layered LiCoO2 (R-3m) by revPBE => K_0 141 GPa [measured: bulk modulus 149 GPa (powder, high-pressure X-ray diffraction)]
rock-salt GeSe (Fm-3m) by PBE => K_0 58 GPa [measured: GeSe (Pnma): bulk modulus 37.9 GPa]
Pr2PdO4 (I4/mmm) by CHGNet 0.3.0 (machine-learned potential) => K_0 119 GPa
wurtzite CdSe by WC => K_0 53 GPa [measured: bulk modulus 53 GPa (wurtzite)]
Au2Ni3Sn2 (Cm) by PET-OMat-S (machine-learned potential) => K_0 115 GPa
diamond (C) by rev-vdW-DF2 => K_0 429 GPa [measured: bulk modulus 443 GPa (diamond)]
LiLaGeP2 (Pmmm) by PET-OMAD-S (machine-learned potential) => K_0 62 GPa
FeRhPdNi (Pmmm) by PET-OMat-S (machine-learned potential) => K_0 158 GPa
Ni3Cu3Sn2 (Pm) by MACE-MPA-0 (machine-learned potential) => K_0 131 GPa
Ga5AlP5Sb (P3m1) by PET-OMat-S (machine-learned potential) => K_0 68 GPa
L12 Fe3Pt by revPBE => K_0 177 GPa
Al2AsSb (P3m1) by PBEsol => K_0 61 GPa
TlSe-type InTe by PBEsol => K_0 26 GPa [measured: bulk modulus 28.7 GPa (high-pressure diffraction)]
GaN (P-6m2) by LDA (remark: doubtful: it relaxed to a cell whose proportions differ from the given one's by over 8%) => K_0 118 GPa [measured: GaN (wurtzite, P63mc): bulk modulus 210 GPa (Brillouin scattering)]
BiScSe2Te (R3m) by PBE+D3(BJ) => K_0 36 GPa
NiMo (P4/mmm) by PBEsol => K_0 262 GPa